Computed values

crystal, symmetry, system, theory, result, observed
elemental gallium-I (001) surface, -, "top layer Ga, then Ga", DFT-r2SCAN, "shift of the outer Ga atoms toward the vacuum, relative to the slab midplane -0.49 Å", -
ordered GeTe0.75Se0.25 (001) surface, P2/c, "top layer 2 Ge, then Te3Se, from the bulk band edges", DFT-HSE06, E_vac − E_VBM 4.31 eV, -
Hf3SiO8 (112) surface, I-42m, "top layer 3 O, then O and Hf3Si and, on the other side, top layer O, then O and 2 O", DFT-r2SCAN, average surface energy 1.51 J/m^2; energy of filled surface states above the top of the valence band 1.22 eV; bulk CBM minus lowest unoccupied surface-state energy 0.34 eV; directionally averaged mean tensile surface stress f 2.5 N/m, -
Li2Ag4P6O18·2H2O (101) surface, P-1, "top layer H, then a half-occupied layer of O, Li, AgH, O and O, from the bulk band edges", DFT-HSE06, E_vac − E_VBM 6.42 eV, -
dicalcium magnesium disilicate (Ca2MgSi2O7), P21/c, "(100) facet, top layer a half-occupied layer of O, then Ca, from the bulk band edges", DFT-r2SCAN, electron affinity (EA) 1.02 eV, -
Cu2MgSiSe2S2, Pmn21, random alloy, DFT-HSE06, "band gap from the valence band maximum to the conduction band edge near k = (0, 0, 0.39) 2.85 eV", -
La2HfSe5, Pnma, "(100) surface, ending in Se over Se and 2 La", DFT-r2SCAN, E_surf 0.77 J/m^2, -
NaBa2OsO6, Fm-3m, -, DFT-r2SCAN, magnetic moment 0.10 μB per atom, "net moment = 0.02 μB/atom (in a saturating field, roughly, the net moment of a canted antiferromagnet, at a low temperature, by magnetisation measurements, on a single crystal)"